compound	space group	case	experiment	functional	remark	top zone-centre optical mode [cm-1]
CoNiSi4	P4/mmm	[001] axis strained uniaxially by +2%	-	PET-OMat-S (machine-learned potential)	without LO-TO splitting	379
cubic Mg2Sn	-	in the Mg2Pb lattice	unstrained Mg2Sn (antifluorite, Fm-3m): highest zone-centre phonon = 221 cm⁻¹ (ceramic, 300 K, Raman spectroscopy)	vdW-DF2	without LO-TO splitting	190
α-quartz GeO2	P3_221	under 3 GPa	GeO2 (P3121) at ambient pressure: highest zone-centre phonon = 960 cm⁻¹ (Raman)	rigid-ion Morse (force field)	without LO-TO splitting	1032
chalcopyrite CuGaSe2	I-42d	at 1 GPa	CuGaSe2 (chalcopyrite, I-42d) at ambient pressure: highest zone-centre phonon = 273 cm⁻¹ (single crystal, E mode, Raman)	r2SCAN meta-GGA	without LO-TO splitting	250